formula & symmetry & case & functional & remark & result & expt. \\
\hline
aluminum & Pm-3n & - & mBEEF & - & DOS within ~0.2 eV of E_F 0.379 states/eV per atom & - \\
SnTi2CGe2 & I-4m2 & - & HSE06 hybrid DFT & doubtful: it relaxed to a cell whose proportions differ from the given one's by over 8% & DOS within ~0.2 eV of E_F 0.355 states/eV per atom & - \\
AgCuSb2S4 & I-42m & - & DFT-LDA & - & DOS within ~0.2 eV of E_F 0.268 states/eV per atom & - \\
ZrV2B6 & P6/mmm & in the NbV2B6 lattice & DFT-LDA & - & DOS within ~0.2 eV of E_F 0.354 states/eV per atom & - \\
Si3C & C2/m & ε_biax = +1.5% in the (001) plane, all other strains zero & GFN1-xTB (tight binding) & - & DOS within ~0.2 eV of E_F 0.310 states/eV per atom; elastic strain energy 5.491 meV/atom; mean in-plane stress σ_∥ (positive = tensile) 3.538 GPa & - \\
VMo & Cmm2 & - & r2SCAN meta-GGA & - & DOS within ~0.2 eV of E_F 0.827 states/eV per atom; isotropically averaged Drude plasma energy 6.769 eV; bulk resistivity × MFP, directional mean 6.614 10⁻¹⁶ Ω m² & - \\
NbSi3CGe3 & Pmm2 & - & DFT (PBEsol) & - & DOS within ~0.2 eV of E_F 0.480 states/eV per atom & - \\
RhPd5 & P4/mmm & ε_biax = -2% in the (100) plane & HSE06 hybrid DFT & - & DOS within ~0.2 eV of E_F 1.029 states/eV per atom; elastic strain energy 10.08 meV/atom; mean in-plane stress σ_∥ (positive = tensile) -4.769 GPa & - \\
HfZrSe2Te2 & P-3m1 & +1% biaxial strain in the (0001) plane, other dimensions held & r2SCAN+rVV10 & - & DOS within ~0.2 eV of E_F 0.192 states/eV per atom & - \\
Nb4GeC2Sb & P-6m2 & - & HSE06 hybrid DFT & - & DOS within ~0.2 eV of E_F 0.429 states/eV per atom & - \\
Ti5VNiPd & Pmm2 & +4.5% biaxial strain in the (100) plane & r2SCAN+SOC & - & DOS within ~0.2 eV of E_F 1.098 states/eV per atom; elastic strain energy 44.38 meV/atom; mean in-plane stress σ_∥ (positive = tensile) 9.618 GPa & - \\
Y2HfNbSi2 & P-4m2 & - & DFT (PBEsol) & - & DOS within ~0.2 eV of E_F 0.919 states/eV per atom; Hill-averaged shear modulus G_H 47.84 GPa; isotropic Young's modulus in the Voigt–Reuss–Hill (VRH) scheme 124.2 GPa; second-order elastic constant C11 139.6 GPa; second-order elastic constant C12 106.5 GPa; second-order elastic constant C13 59.90 GPa & - \\
In2Ga3N3Bi2 & R3m & - & DFT (PBEsol) & - & DOS within ~0.2 eV of E_F 0.305 states/eV per atom & - \\
A15 V3Sn & - & ε_[110] = -1%, uniaxial & r2SCAN+rVV10 & - & DOS within ~0.2 eV of E_F 1.403 states/eV per atom; elastic strain energy 0.402 meV/atom; uniaxial stress (tension positive) -0.568 GPa & - \\
Nb3Mo3Al2 & R32 & - & HSE06 hybrid DFT & - & DOS within ~0.2 eV of E_F 0.731 states/eV per atom & - \\
La4Ga4SeS & C2/m & - & rev-vdW-DF2 & - & DOS within ~0.2 eV of E_F 0.356 states/eV per atom & - \\
AlB2-type chromium diboride & P6/mmm & ε_biax = +1.5% in the (11-20) plane & vdW-DF2 & - & DOS within ~0.2 eV of E_F 0.633 states/eV per atom; average v_F 2.964 10⁵ m/s; spin polarization around the Fermi energy 53.53 %; highest spin magnetic moment among all atomic sites 1.782 μ_B & CrB2 (P6/mmm): ordered moment = 0.5 μB (for Cr, in a cycloidal order, by neutron scattering, on a very thin sample) \\
NbMo4Pt2Al & P-4m2 & - & HSE06 hybrid DFT & - & DOS within ~0.2 eV of E_F 0.607 states/eV per atom & - \\
Hf2SnSe4Te2 & P3m1 & - & DFT-LDA & - & DOS within ~0.2 eV of E_F 0.243 states/eV per atom & - \\
WTi4 & C2/m & - & DFT-LDA & - & DOS within ~0.2 eV of E_F 1.441 states/eV per atom & - \\
WHfS3Se & P3m1 & - & DFT-LDA & - & DOS within ~0.2 eV of E_F 0.253 states/eV per atom & - \\
CuSbS & Pmn21 & - & HSE06 hybrid DFT & - & DOS within ~0.2 eV of E_F 0.268 states/eV per atom; Hill-averaged shear modulus G_H 19.55 GPa; isotropic Young's modulus in the Voigt–Reuss–Hill (VRH) scheme 53.41 GPa; VRH Poisson's ratio 0.366; longitudinal wave speed c_L in a polycrystal 3.902 km/s; polycrystalline shear wave velocity 1.792 km/s & - \\
MgPd2Ga & P4/mmm & - & DFT-LDA & - & DOS within ~0.2 eV of E_F 0.387 states/eV per atom & - \\
Y6AlSnC2 & Fm-3m & - & r2SCAN+SOC & - & DOS within ~0.2 eV of E_F 0.283 states/eV per atom & - \\
D03 Fe3Ga & Fm-3m & under +6.75% shear between [001] and [110] & r2SCAN+SOC & - & DOS within ~0.2 eV of E_F 0.699 states/eV per atom; highest spin magnetic moment among all atomic sites 2.639 μ_B; maximum on-site orbital magnetic moment (absolute value) 0.066 μ_B & unstrained Fe3Ga (Fm-3m): ordered moment = 2.18 μB (for Fe, 298 K, site D) \\
V2GaC & R-3m & - & LAK & - & DOS within ~0.2 eV of E_F 0.658 states/eV per atom; average v_F 3.105 10⁵ m/s; relative energy vs. the R3m polymorph 68.65 meV/atom & - \\
AlCo2Ni & P4/mmm & - & r2SCAN+rVV10 & - & DOS within ~0.2 eV of E_F 0.651 states/eV per atom; average v_F 2.566 10⁵ m/s; spin polarization around the Fermi energy -63.34 %; highest spin magnetic moment among all atomic sites 1.675 μ_B & - \\
Nb5In & P4/mmm & - & r2SCAN+D3(BJ)-ATM & - & DOS within ~0.2 eV of E_F 0.754 states/eV per atom & - \\
Co2RuSi2 & I4/mmm & +1% biaxial strain in the (001) plane & r2SCAN meta-GGA & - & DOS within ~0.2 eV of E_F 1.143 states/eV per atom; elastic strain energy 1.618 meV/atom; mean in-plane stress σ_∥ (positive = tensile) 2.273 GPa & - \\
LaTi2CoPd & I4mm & - & vdW-DF-cx & - & DOS within ~0.2 eV of E_F 0.790 states/eV per atom & - \\
Cu3Ga & I4/mmm & - & r2SCAN+rVV10 & - & DOS within ~0.2 eV of E_F 0.280 states/eV per atom; average v_F 11.62 10⁵ m/s & - \\
B19 TiPd & Pmma & ε_biax = -1.2% in the (100) plane & BEEF-vdW & - & DOS within ~0.2 eV of E_F 1.297 states/eV per atom; average v_F 2.870 10⁵ m/s; elastic strain energy 3.611 meV/atom; mean in-plane stress σ_∥ (positive = tensile) -2.719 GPa & - \\